CaNa$_{2}$O$_{7}$P$_{2}$ (space group No. 2), Va$_\text{P}^{0}$ (site 1 of 2), 48-atom cell; DFT-HSE06 (remark: doubtful); computed largest spacing between adjacent energy levels near the Fermi level 2.785 eV
BaCdS$_{2}$ (space group No. 62); DD-PBE0; computed largest spacing between adjacent energy levels near the Fermi level 2.899 eV; computed highest occupied to lowest unoccupied eigenvalue gap 2.899 eV
H$_{4}$PtSr (space group No. 71), Va$_\text{H}^{0}$, 36-atom cell; AM05; computed largest spacing between adjacent energy levels near the Fermi level 1.072 eV; computed highest occupied to lowest unoccupied eigenvalue gap 0.124 eV
Ca$_{2}$HN (space group No. 166), Va$_\text{Ca}^{0}$, 28-atom cell; DFT-HSE06; computed largest spacing between adjacent energy levels near the Fermi level 1.547 eV; computed highest occupied to lowest unoccupied eigenvalue gap 1.040 eV; net spin magnetic moment per cell 2 Bohr magnetons; maximum site-projected spin moment 0.589 Bohr magnetons
Cd$_{18}$Se$_{17}$Sn (space group No. 160); PBE0-1/3 (remark: doubtful); computed largest spacing between adjacent energy levels near the Fermi level 1.327 eV
Cd$_{3}$SeTe$_{2}$ (space group No. 8), Va$_\text{Cd}^{0}$ (site 4 of 6), 36-atom cell; DFT-HSE06 (remark: doubtful: the run may have ended in a false, metastable or unconverged electronic or spin state); computed largest spacing between adjacent energy levels near the Fermi level 1.394 eV; computed highest occupied to lowest unoccupied eigenvalue gap 0.000 eV
AgBr$_{6}$Na$_{2}$Sb (space group No. 146); DD-RSH-CAM; computed largest spacing between adjacent energy levels near the Fermi level 3.688 eV; computed highest occupied to lowest unoccupied eigenvalue gap 3.688 eV
Li$_{3}$O$_{4}$Ta (space group No. 13), Va$_\text{Li}^{0}$ (site 4 of 6), 48-atom cell; DFT-r2SCAN; computed largest spacing between adjacent energy levels near the Fermi level 4.579 eV; computed highest occupied to lowest unoccupied eigenvalue gap 0.363 eV; vs experiment: undoped Li3O4Ta (alloy, Fm-3m): band gap = 4.65 eV
AgO$_{7}$ScV$_{2}$ (space group No. 5); DFT-HSE06; computed largest spacing between adjacent energy levels near the Fermi level 3.538 eV; computed highest occupied to lowest unoccupied eigenvalue gap 3.538 eV
Cs2RbInI4 (space group P2/m), neutral In vacancy, 32-atom cell; DFT-HSE06; computed largest spacing between adjacent energy levels near the Fermi level 3.242 eV; computed highest occupied to lowest unoccupied eigenvalue gap 0.000 eV; net spin magnetic moment per cell 1 Bohr magnetons; maximum site-projected spin moment 0.170 Bohr magnetons
HfO$_{6}$ScTa (space group No. 102); DD-RSH-CAM; computed largest spacing between adjacent energy levels near the Fermi level 6.346 eV; computed highest occupied to lowest unoccupied eigenvalue gap 6.346 eV
Cd$_{6}$SSe$_{2}$Te$_{3}$ (space group No. 115), Cd$_\text{Te}^{0}$ (site 1 of 2), 24-atom cell; DFT-HSE06 (remark: doubtful: the moment doesn't fit the electron count, so bands are partly filled on this k-mesh); computed largest spacing between adjacent energy levels near the Fermi level 0.455 eV; computed highest occupied to lowest unoccupied eigenvalue gap 0.000 eV; net spin magnetic moment per cell 1 Bohr magnetons; maximum site-projected spin moment 0.112 Bohr magnetons